formula	symmetry	case	functional	remark	result	measured
monoclinic C6FI2N3O6	C2	at 2 GPa	r2SCAN+D3(BJ)	doubtful: two programs disagree under rVV10	average electron effective mass 3.79 m_0	-
tetragonal Cd3BeTe4	I-42m	+3.38% shear strain between [100] and [001]	HSE06 hybrid DFT	-	calculated energy gap 1.92 eV	-
hexagonal CaBaAsH	P6_3mc	-	DD-RSH-CAM	-	calculated energy gap 2.68 eV	-
monoclinic Cu7Rh	P2/m	-	PET-OMat-S (machine-learned potential)	-	E_f 0.02 eV per atom	-
rhombohedral In2Au2Mg2Sr	R-3m	-	HSE06 hybrid DFT	-	calculated energy gap 0.00 eV	-
AlPS2Se2	P1	-	HSE06 hybrid DFT	-	E_f -0.56 eV per atom	-
tetragonal ZnHg2Mg2Te5	I-4m2	-	vdW-DF-C09	-	average electron effective mass 0.07 m_0	-
tetragonal Al2CuNiIr2	P4mm	-3.6% uniaxial strain along [110], other dimensions held	DFT-LDA	-	DOS near E_F (about ±0.4 eV) 0.526 states/eV per atom	-
tetragonal GaHgCdCuTe4	I-4	-	B1WC	-	calculated smallest direct gap 0.823 eV	-
LiCoCl3	Cmc21	-	HSE06+D3(BJ)	-	calculated energy gap 4.13 eV	-
monoclinic Cd6S2Se3Te	Cm	-0.8% biaxial strain in the (001) plane	DFT-LDA	-	calculated smallest direct gap 0.178 eV	-
rhombohedral MgIrSrBa	R3m	+2.4% biaxial strain in the (0001) plane, other dimensions held	OFR2	doubtful	average Fermi velocity 3.557 10⁵ m/s	-
monoclinic MnAgK2Br6	C2/m	spins alternating (001) planes	DFT (PBEsol)	-	maximum atom-resolved spin moment 3.768 Bohr magnetons; energy referenced to the solution from a ferromagnetic initial guess 50.99 meV per Mn atom	-
cubic CdCu4Zr	F-43m	-	HSE12	without LO-TO splitting	highest optical phonon frequency at Γ 298 cm-1	-
trigonal BaGe4O9	P321	+0.8% biaxial strain in the (11-20) plane	r2SCAN meta-GGA	-	atomic volume 13.4 Å³/atom	unstrained BaGe4O9 (P3): volume 13.17 Å³/atom (diffraction)
trigonal Ge3Si2C	P3m1	+1.5% uniaxial strain along [0001]	PET-OMAD-S (machine-learned potential)	-	atomic volume 18.2 Å³/atom	-